Simulation summary

Crystal	Symmetry	System	Functional	Remark	Result	observed
L12 NiPt3	-	-	SevenNet-0 (machine-learned potential)	-	G_Hill 65.68 GPa; VRH-averaged elastic modulus E 180.7 GPa; C11 287.3 GPa; C12 218.2 GPa; C44 100.9 GPa; Poisson's ratio (Voigt–Reuss–Hill average) 0.375	-
KFeF3	I4/mcm	-	DFT (PBEsol)	-	magnetic moment per atom 0.80 μB per atom	-
VHfSSe3	P3m1, no. 156	+0.5% uniaxial deformation along [1-100]	PBE+D3(BJ)	-	mean density of states in a window of roughly ±0.4 eV centred on E_F 0.437 states/eV per atom; near-E_F spin polarization 58.24 %; maximum spin magnetic moment on a single atom 1.159 μB; energy relative to the unstrained structure 0.123 meV atom⁻¹; uniaxial stress (+ tensile, − compressive) 0.507 GPa	-
GaInAsP	I212121, no. 24	-	SevenNet-l3i5 (machine-learned potential)	-	E_f -0.31 eV/atom	-
ordered PbBr0.5I1.5	P3m1, no. 156	-	BLYP+D3	-	calculated minimum direct band gap 2.231 eV	-
Ni3Li2TeO8	R-3m, no. 166	-	PBE+U	-	lattice parameter a 5.905 angstrom; cell parameter along the c axis 14.86 angstrom	-
In3BP2As2	Pmm2	-	GFN1-xTB (tight binding)	-	volume 22.7 Å^3/atom	-
cubic Li3Bi	Fm-3m	-	GW (G₀W₀@PBE)	-	calculated band gap E_g 0.90 eV	band gap 0.7 eV (thermal gap)
ordered Ba0.5Sr0.5Au5	P6/mmm, no. 191	uniaxial ε_[0001] = +1.6%, ε_⊥ = 0	WC	-	mean density of states in a window of roughly ±0.4 eV centred on E_F 0.347 states/eV per atom	-
naquite (FeSi)	-	-	DFT (PBE)	-	calculated minimum direct band gap 0.169 eV	smallest direct gap 0.07 eV (cubic FeSi (B20), single crystal, 7 K, spectroscopic ellipsometry)
rock-salt ZrN	Fm-3m, no. 225	-	DFT (PBEsol)	without LO-TO splitting	ω_max(Γ) 501 cm^-1	-
Mg2Li	P63/mmc, no. 194	-1% uniaxial deformation along [0001]	DFT (PBE)	doubtful	mean density of states in a window of roughly ±0.2 eV centred on E_F 0.384 states/eV per atom	-
Co3LaBa2O7	Pmmm, no. 47	-	DFT (PBEsol)	-	theoretical density 6.803 g cm⁻³; average nearest-neighbor distance ⟨d_NN⟩ 2.086 angstrom; lattice parameter a 3.844 angstrom; b lattice parameter 3.944 angstrom; cell parameter along the c axis 11.31 angstrom; average Co-site bond length (first coordination sphere) 1.943 angstrom	-
Al2InBN4	P3m1, no. 156	-	SCAN	-	calculated band gap E_g 1.57 eV	-
ordered W0.25Mo0.75S2	Cmcm, no. 63	-	GFN1-xTB (tight binding)	doubtful: it relaxed to a cell whose proportions differ from the given one's by over 8%	bulk modulus B_0 56 GPa	-
ZrSi3C2Ge2	Pm, no. 6	-	SevenNet-l3i5 (machine-learned potential)	-	softest optical mode frequency at q = 0 (negative if unstable) 62.34 cm^-1	-